DFT results

compound & symmetry & case & method & calculated minimum direct band gap [eV] & measured \\
\hline
Cs2NaInCl6 & Fm-3m & - & B3LYP & 4.885 & optical gap = 4.9 eV (powder, UV-vis absorption) \\
ScAlO3 & Pm-3m, no. 221 & - & revPBE & 2.240 & - \\
cubic TiO2 & Fm-3m, no. 225 & - & LDA & 1.766 & TiO2 (anatase, I41/amd): smallest direct gap = 3.5 eV \\
ordered Mg0.5Cd0.5Se0.75Te0.25 & Cm, no. 8 & - & revPBE & 1.103 & - \\
GaIn5N6 & P31m, no. 157 & - & PBE0 & 1.654 & - \\
ordered AlP0.5As0.5 & P-4m2, no. 115 & - & GW (G₀W₀@PBE) & 2.095 & - \\
W4S7Se & P3m1 & at 1 GPa & LDA & 1.418 & - \\
MgSnS2 & P4/nmm & - & r²SCAN+rVV10 & 1.196 & - \\
InS & I4/mcm, no. 140 & on the lattice of InSe & WC & 0.191 & unstrained InS (orthorhombic, Pnnm): smallest direct gap = 2.58 eV (single crystal, 10 K, optical absorption) \\
Sr2ZrHfO6 & Pmm2 & on the lattice of Sr2ZrTiO6 & vdW-DF-cx & 3.936 & - \\
WSe3 & P4/ncc, no. 130 & - & r2SCAN & 0.654 & - \\
ordered WS1.25Se0.75 & P3m1, no. 156 & -1% biaxial strain in the (0001) plane & LDA & 1.125 & - \\
CuCd2GaS4 & I-42m & -3.6% biaxial strain in the (100) plane, other dimensions held & PBE+D3(BJ)+U & 1.222 & - \\
PbYPI2 & P-6m2, no. 187 & - & HSE06 & 1.542 & - \\
ordered Si0.5Ge0.5C7 & Imm2, no. 44 & -1.5% biaxial strain in the (001) plane & PBE & 1.393 & - \\
Na2O & Fm-3m, no. 225 & +3% shear strain between [001] and [110] & optB88-vdW & 2.003 & - \\